First-principles data

| Compound | Space group | System | Theory | Cell volume per atom [Å³ per atom] | experimental value |
|---|---|---|---|---|---|
| Ge3 Si1 | P3m1, #156 | - | GFN1-xTB (tight binding) | 23.7 | - |
| W₂MoReS₈ (tungsten molybdenum rhenium sulfide) | Cm, #8 | ε_biax = -1% in the (100) plane | PBE+D3(BJ) | 17.0 | - |
| Al₃GaP₄ (aluminum gallium phosphide) | P4̄3m, #215 | - | GFN1-xTB (tight binding) | 21.7 | - |
| niobium arsenide | Fm3̄m, #225 | - | PBEsol | 17.7 | NbAs (I41md): volume 17.39 Å³/atom (diffraction) |
| La2AuCuSe4 | Pma2 | -2.4% biaxial strain in the (001) plane | MACE-MPA-0 (machine-learned potential) | 24.6 | - |
| C5 Hf1 Si4 | R3m, #160 | - | PET-MAD-S 1.6 (machine-learned potential) | 11.4 | - |
| Ga₂AlN₃ (gallium aluminum nitride) | P6₃mc, #186 | - | PBE | 11.4 | - |
| TiNbGe₂ (titanium niobium germanide) | Cmmm, #65 | - | PET-OMat-S (machine-learned potential) | 16.8 | - |